YInAl2N4 (space group C2/m); DFT-r2SCAN (remark: doubtful: two programs disagree under PBEsol); directionally averaged hole effective mass (harmonic mean) 1.002 mₑ
CaAuMg3 (space group I4mm); SOGGA; density of electronic states g(E) within roughly 0.2 eV on either side of the Fermi level 0.568 states/eV per atom
As8Te3 (space group R-3m, rhombohedral), biaxial ε_∥ = -1.5%, (0001) plane; r2SCAN+D3(BJ); ε_zz (z normal to the (0001) plane) 2.666 %
ordered BaN3I0.5Br0.5 (space group Pm, monoclinic); DFT-HSE06; formation energy per atom -0.79 eV per atom
AlMo3 (space group Immm, orthorhombic); EAM (force field); Voigt–Reuss–Hill shear modulus 78.29 GPa; E_VRH 203.3 GPa; Hill-averaged Poisson ratio 0.298; polycrystalline longitudinal elastic wave velocity v_l 5.798 km/s; transverse wave speed c_T in a polycrystalline solid 3.108 km/s; elastic-constant Debye temperature T_D 409.0 K
HBr3 (space group P21/m); rev-vdW-DF2; median photon energy of the optical transitions 4.753 eV
AgGaS2 (space group P3m1), -3% uniaxial strain along [11-20]; DFT-r2SCAN; average volume per atom 19.5 Å3/atom; vs lab value: unstrained AgGaS2 (I-42d): volume = 21.15 Å³/atom (diffraction)
Ir4AgCu (space group Amm2, orthorhombic); WC; density of electronic states g(E) within roughly 0.2 eV on either side of the Fermi level 1.232 states/eV per atom